Calculated properties

HSE06+D3 run on CaSb4Te7 (P-3m1) finished: theoretical band-gap energy = 0.45 eV
TASK run on Ag16Cu8AuO32P7 (P1) finished: theoretical band-gap energy = 0.00 eV
r2SCAN+rVV10 run on Fe2TiSi (Fm-3m) finished: theoretical band-gap energy = 0.80 eV [experiment: Fe2TiSi (full Heusler L2_1, Fm-3m): band gap 0.4 eV (film, 300 K, optical absorption)]
HSE06 hybrid DFT run on Sn3BaO4 (P-62c) finished: theoretical band-gap energy = 2.52 eV
HSE06 hybrid DFT run on SrPbGeO4 (P212121) finished: theoretical band-gap energy = 4.75 eV
r2SCAN meta-GGA run on Tc2FeCo (F-43m), no spin finished: theoretical band-gap energy = 0.00 eV
r2SCANh run on ZnCuAgGeTe4 (I-4) finished: theoretical band-gap energy = 0.98 eV
an optimally tuned hybrid with spin-orbit coupling run on SnTiO4 (P-42_1m) finished: theoretical band-gap energy = 3.90 eV
r2SCAN+rVV10 run on AuGeTe (Pca2_1) finished: theoretical band-gap energy = 0.00 eV
DD-RSH-CAM with spin-orbit coupling run on CdSrO2 (Pnma) finished: theoretical band-gap energy = 2.97 eV
r2SCAN meta-GGA run on CdPd5P (P4/mmm) finished: theoretical band-gap energy = 0.00 eV
HSE06 hybrid DFT run on InZnPSe (R3m) finished: theoretical band-gap energy = 1.76 eV